Computed values

Within MS-B86bl, P substituting for Se (site 6 of 7) in Hf3Zr2Se7Te3 (space group P3m1) (1 in 21) is found to have a density of states within about 0.4 eV of the Fermi energy of 0.181 states/eV per atom.
Within HSE06, the (11-20) surface of ThCu2P2 (space group P-3m1) (4.0 Å film) is found to have a surface formation energy of 1.0 J/m².
Within r²SCAN, wurtzite-kesterite Cu2ZnSiS4 is found to have a theoretical widest band gap in the vicinity of the Fermi level of 2.134 eV and a theoretical energy separation between the highest filled and lowest empty states of 2.134 eV. Experimentally, Cu2ZnSiS4 (orthorhombic, wurtzite-derived, Pmn21) has a band gap of 3.04 eV.
TiVSi4 (space group C2/m) was studied in AM05, where its density of states within about 0.4 eV of the Fermi energy equals 0.486 states/eV per atom.
A neutral vacant magnesium site in Mg2CdZn2O5 (space group C2) (simulation box of 30 atoms) was studied in r2SCAN+D3(BJ)-ATM, where its total magnetization of the cell equals 2 μB and its maximum local spin moment equals 0.363 μB.
Within mTASK, a Sb2OS2(110) slab (space group Cmc21) (14.8-Å-thick slab) is found to have an IP of 5.7 eV.
Within r2SCAN+D3(BJ), an atomically thin sheet of VSnSSe3 (space group Pm) (2 layers thick) (remark: doubtful: the cells may differ in a second way, such as a distortion that only some of them made, so their differences needn't come from the stated change) is found to have a total magnetic moment per atom of 0.2 Bohr magnetons per atom.
ZrCrAlC (space group P-6m2) was studied in HSE06, where its total magnetic moment per atom equals 0.4 Bohr magnetons per atom.
a CsHO(100) slab (space group Pnma) (6.6-Å-thick slab) was studied in HISS+SOC, where its theoretical minimum direct band gap equals 4.449 eV.
Within PBEsol, Ti4PdZn (space group P4/mmm) is found to have a density of states within about 0.4 eV of the Fermi energy of 0.754 states/eV per atom, a G_Hill of 57.78 GPa, a Young's modulus (Voigt–Reuss–Hill average) of 152.0 GPa, an elastic stiffness constant C11 of 204.3 GPa, an elastic stiffness constant C12 of 97.66 GPa and an elastic stiffness constant C13 of 122.9 GPa.
Within PBEsol, an YBiO3(0001) slab (space group R-3) (9.8-Å-thick slab) is found to have a theoretical minimum direct band gap of 2.644 eV. In the lab, YBiO3 (defective fluorite-type cubic, Fm-3m) shows a smallest direct gap of 3.6 eV (film, spectroscopic ellipsometry and optical transmission).
A neutral vacant hydrogen site in HNiOF (space group R3m) (28-atom host supercell, chemical potentials taken from the elemental phases) was studied in HSE06 (remark: doubtful: it includes the strain energy of another functional's geometry), where its formation enthalpy equals 2.9 eV.
RbWCl6 (space group R-3m) was studied in r²SCAN, where its E_f equals -1.4 eV atom⁻¹.
Nb2Fe3Co (space group R-3m) was studied in HSE06, where its density of states within about 0.4 eV of the Fermi energy equals 0.640 states/eV per atom, its spin polarization P close to the Fermi level equals 55.02 % and its maximum local spin moment equals 3.189 μB.
Within r2SCAN+rVV10, Sc2CoRuC4 (space group P-4m2) is found to have a density of states within about 0.4 eV of the Fermi energy of 0.486 states/eV per atom and a ΔH_mix relative to ScRuC2 (P4/nmm) and ScCoC2 (P4/nmm) of -8.843 meV atom⁻¹.
A phosphorus-for-nitrogen substitution in Ti4AlCN2 (space group P63/mmc) (x_P = 25%) was studied in r²SCAN, where its density of states within about 0.4 eV of the Fermi energy equals 0.411 states/eV per atom.
An antimony-for-indium substitution (site 1 of 2) in monoclinic InVO4 (space group C2/m) (1-in-4 replacement) was studied in HSE06, where its theoretical widest band gap in the vicinity of the Fermi level equals 3.332 eV and its theoretical energy separation between the highest filled and lowest empty states equals 3.332 eV.
Within r²SCAN, a neutral S vacancy (site 2 of 7) in Mg4Zn4S7Se (space group Pm) (32-atom cell, from the pure elements) is found to have a formation enthalpy of 4.3 eV.
Within r2SCAN+SOC, a neutral vacant tin site (site 1 of 3) in La2Pt3IrSn4 (space group C222) (30-atom host supercell, chemical potentials taken from the elemental phases) (remark: doubtful: it includes the strain energy of another functional's geometry) is found to have a formation enthalpy of 2.0 eV.
YFe4Ni8 (space group C2/m) was studied in PBEsol (remark: doubtful: it relaxed to a cell whose proportions differ from the given one's by over 8%), where its density of states within about 0.4 eV of the Fermi energy equals 1.100 states/eV per atom, its spin polarization P close to the Fermi level equals -44.54 % and its maximum local spin moment equals 2.343 μB.
a Ca3MnGa3Ge2(10-10) slab (space group P-62m) (18.1-Å-thick slab) was studied in r²SCAN, where its surface formation energy equals 1.0 J/m².
The (010) surface of CuNbO3 (space group P-1) (9.0 Å film) was studied in PBEsol, where its electron affinity equals 4.3 eV.
A gallium-for-molybdenum substitution in TaMoSi2C4 (space group P3m1) (1-in-4 replacement) was studied in rev-vdW-DF2, where its density of states within about 0.4 eV of the Fermi energy equals 0.361 states/eV per atom.
Within r²SCAN, Ba substituting for K in K2CN2 (space group C2/m) (1 in 14) is found to have a lattice parameter a of 5.838 Å, a b lattice parameter of 5.756 Å, a unit-cell parameter c of 5.857 Å, a mean dopant-site bond length (CN = 10) of 3.017 Å and a relative change in mean atomic volume of 3.802 %.